Simulation summary

Task: estimate the PBEsol result for Mn3FeB4 (space group Pm).
Answer: electron phonon coupling lambda (carriers by spin, minority) 0.43 and transport electron phonon coupling (carriers by spin, minority) 0.45

Task: estimate the r2SCAN result for BaPd3Ag2 (space group P6/mmm).
Answer: electron phonon coupling lambda 0.21, three lowest branches share of lambda 36 %, superconducting temperature 0.00 K, superconducting temperature anisotropic 0.00 K, Sommerfeld coefficient with phonon enhancement 5.5 mJ/(K² mol of formula units) and states of both spins at Fermi level 0.32 per eV per atom

Q: What does r2SCAN give for hexagonal TbCd3 (space group P63/mmc)?
A: The electron phonon coupling lambda is 0.42, the three lowest branches share of lambda is 31 %, the superconducting temperature without 4f moments is 0.20 K, the superconducting temperature anisotropic without 4f moments is 0.21 K, the superconducting temperature by McMillan's formula without 4f moments is 0.24 K and the superconducting temperature by Allen and Dynes formula without 4f moments is 0.24 K.

Task: estimate the r2SCAN result for rhombohedral In3Se2 (space group R-3m).
Answer: electron phonon coupling lambda 0.48, three lowest branches share of lambda 22 %, superconducting temperature 0.56 K, superconducting temperature anisotropic 0.62 K, superconducting temperature by McMillan's formula 0.66 K and superconducting temperature by Allen and Dynes formula 0.67 K

Q: What does r2SCAN give for B2 TiOs?
A: The electron phonon coupling lambda is 0.09, the three lowest branches share of lambda is 33 %, the superconducting temperature is 0.00 K, the superconducting temperature anisotropic is 0.00 K, the Sommerfeld coefficient with phonon enhancement is 0.84 mJ/(K² mol of formula units) and the states of both spins at Fermi level is 0.16 per eV per atom.
As measured, it has a superconducting temperature of 0.46 K (B2).

Q: What does r2SCAN give for C15b MgCu4Sn?
A: The electron phonon coupling lambda is 0.15, the three lowest branches share of lambda is 35 %, the superconducting temperature is 0.00 K, the superconducting temperature anisotropic is 0.00 K, the Sommerfeld coefficient with phonon enhancement is 2.3 mJ/(K² mol of formula units) and the states of both spins at Fermi level is 0.14 per eV per atom.

Task: estimate the r2SCAN result for hexagonal LaPd2Al3 (space group P6/mmm).
Answer: electron phonon coupling lambda 0.43, three lowest branches share of lambda 28 %, superconducting temperature 0.53 K, superconducting temperature anisotropic 0.80 K, superconducting temperature by McMillan's formula 0.60 K and superconducting temperature by Allen and Dynes formula 0.61 K
Experimentally, it has a superconducting temperature of 0.8 K.

Task: estimate the PBEsol result for B2 FeCo.
Answer: electron phonon coupling lambda (carriers by spin, minority) 0.66 and transport electron phonon coupling (carriers by spin, minority) 0.67

Q: What does r2SCAN give for tetragonal V4Al3 (space group I4/mmm)?
A: The electron phonon coupling lambda is 0.30, the three lowest branches share of lambda is 20 %, the superconducting temperature is 0.00 K, the superconducting temperature anisotropic is 0.00 K, the Sommerfeld coefficient with phonon enhancement is 11 mJ/(K² mol of formula units) and the states of both spins at Fermi level is 0.51 per eV per atom.

Task: estimate the PBEsol result for Co8Sn (space group I4/mmm).
Answer: electron phonon coupling lambda (carriers by spin, minority) 0.70 and transport electron phonon coupling (carriers by spin, minority) 0.78

Task: estimate the r2SCAN result for cubic Au3TiTe4 (space group P-43m).
Answer: electron phonon coupling lambda 0.75, three lowest branches share of lambda 22 %, superconducting temperature 2.0 K, superconducting temperature anisotropic 2.1 K, superconducting temperature by McMillan's formula 2.3 K and superconducting temperature by Allen and Dynes formula 2.4 K

Q: What does PBEsol + spin-orbit coupling give for hexagonal ThCoGa (space group P-62m)?
A: The electron phonon coupling lambda is 0.38, the three lowest branches share of lambda is 18 %, the superconducting temperature is 0.17 K, the superconducting temperature anisotropic is 0.16 K, the superconducting temperature by McMillan's formula is 0.20 K and the superconducting temperature by Allen and Dynes formula is 0.20 K.

Task: estimate the r2SCAN result for Mg4Ir2GeSi (space group P-6m2).
Answer: electron phonon coupling lambda 0.24, three lowest branches share of lambda 31 %, superconducting temperature 0.00 K, superconducting temperature anisotropic 0.00 K, Sommerfeld coefficient with phonon enhancement 4.9 mJ/(K² mol of formula units) and states of both spins at Fermi level 0.21 per eV per atom

Task: estimate the r2SCAN result for cubic Sc3SnB (space group Pm-3m).
Answer: electron phonon coupling lambda 0.16, three lowest branches share of lambda 6 %, superconducting temperature 0.00 K, superconducting temperature anisotropic 0.00 K, Sommerfeld coefficient with phonon enhancement 3.7 mJ/(K² mol of formula units) and states of both spins at Fermi level 0.27 per eV per atom

Q: What does r2SCAN give for tr3-calcium disilicide?
A: The electron phonon coupling lambda is 0.14, the three lowest branches share of lambda is 27 %, the superconducting temperature is 0.00 K, the superconducting temperature anisotropic is 0.00 K, the Sommerfeld coefficient with phonon enhancement is 2.2 mJ/(K² mol of formula units) and the states of both spins at Fermi level is 0.27 per eV per atom.
Measurements on CaSi2 (α-ThSi2 type, I41/amd) find a superconducting temperature of 1.58 K (phase made at high pressure).

Q: What does r2SCAN give for hexagonal Zr3NiRhPdAl3 (space group P-6)?
A: The electron phonon coupling lambda is 0.32, the three lowest branches share of lambda is 41 %, the superconducting temperature is 0.00 K, the superconducting temperature anisotropic is 0.10 K, the Sommerfeld coefficient with phonon enhancement is 10 mJ/(K² mol of formula units) and the states of both spins at Fermi level is 0.37 per eV per atom.